DFT results

Within r2SCAN+rVV10, Ba<sub>3</sub>InSe<sub>4</sub>Br in I4/mcm is found to have a net magnetic moment of 0.00 μB per atom.
Within r2SCAN+rVV10, Cs2PuCl6 in P-3m1 is found to have a formation energy of -2.35 eV per atom. As measured, it has a formation enthalpy of -1982 kJ/mol, or -2.2824 eV/atom (single crystal, 298.15 K).
D03 PrMg<sub>3</sub> was studied in r2SCAN meta-GGA, where its formation energy equals -0.15 eV per atom. In experiments on it, the formation enthalpy is -46.7 kJ/mol.
Ag<sub>2</sub>ZnFeO<sub>4</sub> in P2/m was studied in r2SCAN meta-GGA, where its density equals 6.84 g/cm³, its energy above competing phases equals -2 meV/atom, its cohesive energy equals 3.91 eV/atom and its states at Fermi level equals 0.12 per eV per atom.
pyrochlore Lu2V2O7 in Fd-3m was studied in r2SCAN meta-GGA, where its density equals 7.72 g/cm³, its energy above competing phases equals 45 meV/atom, its cohesive energy equals 6.66 eV/atom and its states at Fermi level equals 0.05 per eV per atom.
TiFeCoGa in F-43m was studied in DFT (PBE), where its net magnetic moment equals 0.00 μB per atom.
Within r2SCAN meta-GGA, SrAg<sub>2</sub> in P6/mmm is found to have a volume of 26.6 Å³ per atom. Experimentally, SrAg2 (Imma) has a volume of 25.57 Å³/atom (diffraction).
CoMo<sub>2</sub>S<sub>4</sub> in C2/m was studied in r2SCAN meta-GGA, where its formation energy equals -0.74 eV per atom.